With HSE06 hybrid DFT, we obtain for Zn3Al2S6 in C2 an average volume per atom of 20.6 Å³/atom.

With DFT (PBEsol), we obtain for Rb3Pt4Tl4 in I-43m an average volume per atom of 27.2 Å³/atom.

As measured, CsCl (Pm-3m) has a volume of 34.84 Å³/atom (diffraction). With r2SCAN meta-GGA, we obtain for alpha-cesium chloride in Pm-3m (no spin) an average volume per atom of 35.5 Å³/atom.

With r2SCAN meta-GGA, we obtain for ScHf3Si4 in Pm an average volume per atom of 17.1 Å³/atom.

Calculations on Ag2In2SiS6 in Cc with r2SCAN+rVV10 yield an average volume per atom of 22.5 Å³/atom.

Experimentally, NbAs (I41md) has a volume of 17.39 Å³/atom (diffraction). Calculations on niobium arsenide (NbAs) in Fm-3m with r2SCAN meta-GGA yield an average volume per atom of 18.2 Å³/atom.

Calculations on MgTiGa2 in P4/mmm with r2SCAN meta-GGA yield an average volume per atom of 16.7 Å³/atom.

With r2SCAN meta-GGA, we obtain for Ca7AuSn16O32 in Cm an average volume per atom of 15.3 Å³/atom.